Computed values

- L12 Ni3Ge: hybrid DFT (HSE06) Heyd–Scuseria–Ernzerhof (HSE06) bulk modulus B 212 GPa, shear modulus (HSE06) 92 GPa, modulus of elasticity (HSE06) 241 GPa
- IrCuAl3 in P3m1: hybrid DFT (HSE06) Heyd–Scuseria–Ernzerhof (HSE06) bulk modulus B 141 GPa, shear modulus (HSE06) 82 GPa, modulus of elasticity (HSE06) 207 GPa
- Ba2In2O4(O2) in Amm2: hybrid DFT (HSE06) Heyd–Scuseria–Ernzerhof (HSE06) bulk modulus B 104 GPa, shear modulus (HSE06) 45 GPa, modulus of elasticity (HSE06) 117 GPa
- Cu2O in Pn-3m: hybrid DFT (HSE06) Heyd–Scuseria–Ernzerhof (HSE06) bulk modulus B 113 GPa, shear modulus (HSE06) 11 GPa, modulus of elasticity (HSE06) 33 GPa [measured: bulk modulus 105.7 GPa (Cu2O type, 293 K, adiabatic, Hill average from single-crystal elastic constants, ultrasonic pulse), shear modulus 10.35 GPa (Cu2O type, Hill average from single-crystal elastic constants, ultrasonic pulse), Young's modulus 30.1 GPa]